First-principles data

When monoclinic Ga2Ti5 (space group C2/m, no. 12) is calculated with PET-OMat-S (machine-learned potential) (remark: without LO-TO splitting), the highest zone-center phonon is 274 cm⁻¹.
When orthorhombic SnSrO3 (space group Imma, no. 74) (-1% biaxial strain in the (100) plane) is calculated with GGA-PBEsol, the onset of strong absorption (10 per μm) is 3.325 eV, the reflectance at 589 nm is 14.53 %, the refractive index at 589 nm is 2.232, the extinction coefficient at 589 nm is 0.000, the refractive index at 193 nm is 2.536 and the extinction coefficient at 193 nm is 0.711.
We ran mBEEF on trigonal Ag2CaC2O6 (space group P-3, no. 147) and found that its electron effective mass is 0.66 electron masses.
When triclinic C5H8BrIN2OS (space group P-1, no. 2) is calculated with rVV10, the volume is 12.9 Å³ per atom. As measured, C5H8BrIN2OS (P-1) has a volume of 13.41 Å³/atom (294 K, diffraction).
We ran GGA-PBEsol on Np2Rh2Zn (space group P4/mbm) (remark: without LO-TO splitting) and found that its highest zone-center phonon is 182 cm⁻¹.
When SrNbO3 (space group P63mc) (at 15 GPa) is calculated with HSEsol (remark: doubtful), the calculated smallest direct gap is 1.610 eV.
When orthorhombic Ni3CoV4Si4 (space group Pmm2, no. 25) is calculated with vdW-DF2 (remark: doubtful: it includes the strain energy of another functional's geometry), the formation energy is -0.05 eV per atom.
When monoclinic NiCoSi2 (space group P21, no. 4) is calculated with LDA (VWN), the calculated band gap is 0.00 eV.
When triclinic ordered PbSn0.5Si1.5C3 (space group P1, no. 1) is calculated with SOGGA, the density of states within about 0.4 eV of the Fermi level is 0.157 states/eV per atom.
We ran GGA-PBEsol on zincblende Si0.5Ge0.5 (space group F-43m, no. 216) (+2% uniaxial strain along [001]) and found that its calculated band gap is 0.34 eV. Experimentally, Si0.5Ge0.5 (alloy, amorphous) has an optical gap of 1.43 eV (film, hydrogenated a-Si,Ge:H, about 50 at.% Ge, magnetron sputtered, Tauc plot).
When orthorhombic InAuSr (space group Pnma, no. 62) (+1.5% biaxial strain in the (001) plane) is calculated with HSE06 hybrid DFT, the density of states within about 0.4 eV of the Fermi level is 0.400 states/eV per atom, the energy relative to the unstrained cell is 1.916 meV/atom and the mean in-plane stress, positive in tension is 0.770 GPa.
We ran PBEsol+D3(BJ) on B2Cl3I3 (space group P-6) and found that its calculated band gap is 2.62 eV.
When tetragonal Cd2InFe3 (space group P4/mmm, no. 123) is calculated with TASK, the magnetic moment is 1.44 μB per atom.
When orthorhombic VMgO3 (space group Cmcm, no. 63) is calculated with CAM-B3LYP, the calculated band gap is 7.61 eV.
We ran DFT-LDA on orthorhombic Ti2ZrN (space group Cmmm, no. 65) and found that its density of states within about 0.2 eV of the Fermi level is 0.445 states/eV per atom and its mean Fermi velocity is 3.629 10⁵ m/s.
When hexagonal HfScN (space group P-6m2, no. 187) (at 2.5 GPa) is calculated with r2SCAN meta-GGA, the volume is 15.2 Å³ per atom.
When BeHgSi2As4 (space group I-4) is calculated with r2SCAN meta-GGA, the hole mass (harmonic mean over directions) is 0.191 m_e.
We ran r2SCAN meta-GGA on hexagonal Pd2B (space group P63/mmc, no. 194) and found that its density is 9.937 g/cm³, its mean distance to the nearest neighbour is 2.165 Å, its lattice constant a is 2.907 Å, its lattice constant c is 10.21 Å and its mean distance from the Pd site to its 3 nearest neighbours is 2.165 Å. Experiment gives Pd2B (anti-CaCl2 type, Pnnm) a density of 9.93 g/cm³ (calculated from lattice constants, X-ray).
We ran r²SCAN+D3(BJ) on rhombohedral SnS2 (space group R-3m, no. 166) and found that its lattice constant a is 3.659 Å, its lattice constant c is 53.52 Å, its density is 4.404 g/cm³, its mean distance to the nearest neighbour is 2.569 Å, its shortest distance from S to its first shell of neighbours is 2.569 Å and its longest distance from S to its first shell of neighbours is 2.569 Å. As measured, it has a = 3.64, c = 53 Å (rhombohedral R-3m). As measured, SnS2 (hexagonal, P-3m1) has a density of 4.5 g/cm³.
We ran GGA-PBEsol on SrRuO3 (space group Imma) (-1% biaxial strain in the (010) plane) and found that its density of states within about 0.2 eV of the Fermi level is 0.519 states/eV per atom, its spin polarisation near the Fermi level is -17.40 %, its largest spin moment on one atom is 1.173 μB, its energy relative to the unstrained cell is 3.124 meV/atom and its mean in-plane stress, positive in tension is -3.870 GPa. As measured, unstrained SrRuO3 (Pnma) has an ordered moment of 1.4 μB (for Ru, neutron powder diffraction).
When cubic GaPtTiLi (space group F-43m, no. 216) is calculated with HSE06 hybrid DFT, the density is 9.434 g/cm³, the mean distance to the nearest neighbour is 2.634 Å, the lattice constant a is 6.082 Å and the mean distance from the Ti site to its 8 nearest neighbours is 2.634 Å.
When trigonal ordered SnS1.25Te0.75 (space group P3m1, no. 156) (+1% uniaxial strain along [1-100]) is calculated with r²SCAN+D3(BJ), the lattice constant a is 3.844 Å, the lattice constant c is 24.91 Å, the density is 5.342 g/cm³, the mean distance to the nearest neighbour is 2.703 Å, the shortest distance from Sn to its first shell of neighbours is 2.606 Å and the longest distance from Sn to its first shell of neighbours is 2.900 Å.
When orthorhombic B4N3Sb (space group Amm2, no. 38) is calculated with GGA-PBEsol, the density of states within about 0.2 eV of the Fermi level is 0.153 states/eV per atom.
When orthorhombic Sc3SiS2 (space group Immm, no. 71) (+1% biaxial strain in the (001) plane) is calculated with GGA-PBEsol, the density of states within about 0.2 eV of the Fermi level is 0.311 states/eV per atom, the energy relative to the unstrained cell is 2.174 meV/atom and the mean in-plane stress, positive in tension is 1.913 GPa.
We ran HSE06 hybrid DFT on hexagonal Ni3N (+2% biaxial strain in the (10-10) plane) and found that its calculated band gap is 0.00 eV.
When monoclinic AlSc4SiNO8 (space group P21/c, no. 14) is calculated with BLYP (remark: doubtful), the electron effective mass is 5.90 electron masses.
When cubic MoCl3 (space group Pm-3m, no. 221) is calculated with GGA-PBEsol, the density of states within about 0.2 eV of the Fermi level is 1.094 states/eV per atom and the mean Fermi velocity is 4.172 10⁵ m/s.
When rhombohedral ordered Si2.5Ge1.5C (space group R3m, no. 160) (+2.25% shear strain between [11-20] and [1-100]) is calculated with SOGGA, the density of states within about 0.2 eV of the Fermi level is 0.141 states/eV per atom.
When tetragonal AlCs3F6 (space group I4/mmm, no. 139) is calculated with r2SCAN meta-GGA, the density is 4.463 g/cm³, the mean distance to the nearest neighbour is 2.160 Å, the lattice constant a is 6.322 Å, the lattice constant c is 10.05 Å and the mean distance from the Al site to its 6 nearest neighbours is 1.827 Å.
We ran GGA-PBEsol on monoclinic Sn3Zn3S4Se2 (space group C2/m, no. 12) and found that its density of states within about 0.4 eV of the Fermi level is 0.142 states/eV per atom.
When AgPS2 (space group P4mm) is calculated with MS2, the formation energy is 0.07 eV per atom.
We ran v2-sregTM on tetragonal Fe2La2O3S2 (space group I4/mmm, no. 139) and found that its magnetic moment is 0.85 μB per atom.